Simulation summary

C21H15NS2 (space group P-1) / r2SCAN+rVV10 / n-type DOS effective mass: 6.4 mₑ / effective conduction band density of states (300 K): 4.1e+20 per cm³ / CB1–CB2 separation: 0.07 eV / hole mass: 3.1 mₑ / hole DOS effective mass: 3.1 mₑ / VB effective density of states at room temperature: 1.4e+20 per cm³
Ba1 La1 Li1 S3 (space group Pnma) / r2SCAN+SOC / VB spin splitting: 0.00 meV / valence-band spin-splitting coefficient α: 0.00 eV Å / conduction-band spin splitting Δc: 0.00 meV / spin-splitting strength α in the conduction band: 0.00 eV Å
Br6 Cu1 Mn1 Rb2 (space group I4/mmm) / r2SCAN+U+rVV10 / Cu–Br nearest-neighbor distance: 2.47 Å / Mn–Br nearest-neighbor distance: 2.54 Å / Rb–Br nearest-neighbor distance: 3.65 Å
Mn1 Pd2 Te3 (space group C2/m) / r2SCAN meta-GGA / 5p orbital population per Te atom (occupied states): 4.3 / centroid of the occupied Te 5p PDOS (EF = 0): -3.29 eV
Ca12 Sr3 Zn1 (space group P4/mmm) / r2SCAN meta-GGA / electronic DOS at the Fermi energy: 1.20 per eV per atom
D023 ZrAl3 / r2SCAN meta-GGA / V/N: 17.2 Å³ per atom [expt.: volume = 17.26 Å³/atom (diffraction)]
Ca3Cu3(AsO4)4 (space group P21/c) / r2SCAN+U / 2p orbital population per O atom (occupied states): 5.1 / occupied O 2p band center relative to the valence band maximum: -2.44 eV
TeSe2O6 (space group P21/c) / r2SCAN meta-GGA / electron effective mass m*: 0.43 mₑ
Ca12Cu6In (space group Im-3) / r2SCAN meta-GGA / elastic stiffness C11: 46.7 GPa / elastic stiffness C12: 18.9 GPa / elastic stiffness C44: 11.9 GPa
hexagonal Laves phase YRu2 / r2SCAN meta-GGA / volume-normalised absorption cross-section of a small spherical particle in water over 400–700 nm: 11 μm²/μm³ / volume-normalised absorption cross-section of a small spherical particle in water over 700–1350 nm: 3.2 μm²/μm³
Ir1 Na4 Rh3 Se8 (space group R-3m), 193Ir Mössbauer spectrum / r2SCAN meta-GGA / Ir Mössbauer shift δ (w.r.t. Ir metal): -1.02 mm/s
F21 H3 Rb2 Ti4 (space group P-1) / r2SCAN meta-GGA / average net Bader charge per Rb atom: 0.94 e / average net Bader charge per Ti atom: 2.54 e / average net Bader charge per H atom: 0.75 e / average net Bader charge per F atom: -0.68 e
In1 Na3 S3 (space group C2/c) / r2SCAN+rVV10 shifted to the HSE06 gap / static refractive index n(0): 1.98 / high-frequency dielectric constant ε∞: 3.91 / real part of the complex refractive index at 589 nm: 2.06 / birefringence in the long-wavelength limit: 0.071 / Δn(589 nm): 0.082 / Abbe number: 16
C2 La9 Sn3 (space group P-3m1) / r2SCAN meta-GGA / net spin moment with SOC: 1.76 μB per formula unit
C9H12LiNO3 (space group P-1) / r2SCAN+rVV10 / average net Bader charge per Li atom: 0.91 e / average net Bader charge per C atom: 0.41 e / average net Bader charge per O atom: -1.27 e / average net Bader charge per N atom: -1.34 e / average net Bader charge per H atom: 0.05 e
Hf1 Rh6 Sb1 (space group P4/mmm) / r2SCAN meta-GGA / ρλ figure of merit along the worst transport axis: 13.3 ×10⁻¹⁶ Ω m²